## hcp rhenium, under an applied pressure of 10 GPa
optB88-vdW results
mean atomic volume: 15 Å³ per atom
observed: Re (P63/mmc) at ambient pressure: volume 14.71 Å³/atom (diffraction)

## ZnHg₃Se₄ [P4̄3m]
GGA-PBE results
mean atomic volume: 29 Å³ per atom

## galena (lead sulphide) [Fm3̄m], -1.5% biaxial strain parallel to (111)
WC results
mean atomic volume: 26 Å³ per atom
observed: unstrained PbS (Fm-3m): volume 26.15 Å³/atom (diffraction)

## defect chalcopyrite mercury gallium telluride
WC results
mean atomic volume: 32 Å³ per atom

## SrZn2N2 [P-3m1]
PET-OMAD-S (machine-learned potential) results
mean atomic volume: 13 Å³ per atom

## rocksaline MgMoN₂, -1% biaxial strain parallel to (0001)
GGA-PBEsol results
mean atomic volume: 9 Å³ per atom
observed: unstrained MgMoN2 (P63/mmc): volume 9.68 Å³/atom (298 K, diffraction)

## InScN₂ [P3m1]
LDA results
mean atomic volume: 14 Å³ per atom

## AlB2-type zirconium diboride
r²SCAN results
mean atomic volume: 10 Å³ per atom
observed: volume 10.18 Å³/atom (diffraction)